Sn9Si in Cm, #8 | DFT (r2SCAN) | N(E) within ~0.4 eV of E_F: 0.061 states/eV per atom
In2Ga3AlP6 in Cm, #8 | rSCAN | calculated E_gap: 1.6 eV
Sn5Si3 in P-43m, #215 | DFT (r2SCAN) | enthalpy of formation: 0.1 eV/atom
Ni2GeSi in Pmc2_1, #26, (010)-oriented surface, slab thickness = 5.6 Å | DFT-PBEsol | work function: 4.5 eV
Bi2O2Te in I4/mmm, #139, neutral point defect Bi_Te, 25-atom simulation cell, with respect to the elemental phases | PET-OMat-S (machine-learned potential) | ΔE_f: 1.5 eV
Heusler VCo2Sn, point defect Bi_Sn, sublattice concentration 1/8 | MACE-MPA-0 (machine-learned potential) | substitution energy: 1.7 eV
wurtzite InN in P63mc, (11-20) surface, 5.3 Å film | vdW-DF-cx (remark: doubtful: it includes the strain energy of another functional's geometry) | surface formation energy: 1.6 J/m^2
NiAs2O6 in P-31m, #162, (11-20)-oriented surface, slab thickness = 7.3 Å | DFT-PBE | largest atomic spin magnetic moment: 1.599 Bohr magnetons
Ru2CoCuAl2 in P2/m, #10 | DFT (LDA) (remark: doubtful) | average volume per atom: 12 A^3/atom
Zn2SnO4 in Pbam, (010) surface, 14.6 Å film | HSE06@PBE | calculated minimum direct band gap: 3.127 eV
TiO2 in Pnma, #62, (001)-oriented surface, slab thickness = 9.0 Å | DFT-PBEsol | IP: 6.7 eV; vs lab value: TiO2 (P42/mnm): ionisation energy = 7.57 eV (single crystal, (001) face, UPS work function plus XPS valence-band edge)
SbAs7 in Pm, #6, neutral point defect Vac_As (site 4 of 7), 64-site supercell, μ_Sb at the Sb-rich limit | PET-OMat-S (machine-learned potential) (remark: doubtful: it includes the strain energy of another functional's geometry) | ΔE_f: 0.8 eV
ZrTiNiSi3 in Amm2, #38 | DFT (r2SCAN) | N(E) within ~0.2 eV of E_F: 0.695 states/eV per atom
MnAl2O4 spinel, neutral point defect Al_Mn, 28 atoms/cell | DFT (r2SCAN) | mean radial displacement of the defect's first coordination shell (positive outward): -0.174 angstrom | largest displacement magnitude among host-lattice atoms: 0.179 angstrom
Hg6Si2O7, Zn substituting for Hg (site 2 of 2) in a sheet, 16.7% Zn | HSE06@PBE | IP: 6.3 eV
HfZr2AlC4 in Pmmm, #47 | DFT-PBEsol | N(E) within ~0.4 eV of E_F: 0.372 states/eV per atom | G_Hill: 127.0 GPa | VRH Young's modulus: 319.3 GPa | Poisson's ratio from the Hill-averaged bulk and shear moduli: 0.257
GeC, neutral point defect Vac_Ge in a sheet, 32 atoms/cell | DFT (LDA) | work function: 5.1 eV
M'-YTaO4 in P2/c, #13, (010)-oriented surface, slab thickness = 16.6 Å | DFT-PBEsol | IP: 7.6 eV
GeTiO4 in Cmmm, #65, (100)-oriented surface, slab thickness = 12.8 Å | SevenNet-0 (machine-learned potential) | surface formation energy: 0.5 J/m^2
beta′-MgAg, (110)-oriented surface, slab thickness = 11.6 Å | DFT-PBEsol | calculated E_gap: 0.0 eV; vs lab value: bulk MgAg (Pm-3m): band gap = 0 eV (metallic, no gap)
Cu2InAlO4 in P-3m1, #164, (11-20)-oriented surface, slab thickness = 6.1 Å | DFT-PBEsol | electron affinity χ: 4.2 eV
Ge2SiN4 in Pm, neutral N vacancy (site 6 of 8), 28-atom cell | DFT-PBEsol | mean radial displacement of the defect's first coordination shell (positive outward): -0.101 angstrom | largest displacement magnitude among host-lattice atoms: 0.120 angstrom
Pb2CGe in P6_3mc, #186 | DFT-PBE | average volume per atom: 26 A^3/atom
GeSi5N8 in Pm, neutral N vacancy (site 5 of 8), 28-atom cell | HSE03 (remark: doubtful: the run may have ended in a false, metastable or unconverged electronic or spin state) | calculated widest DOS gap near the Fermi level E_F: 1.820 eV | total magnetization of the cell: 0.000 Bohr magnetons | largest atomic spin magnetic moment: 0.000 Bohr magnetons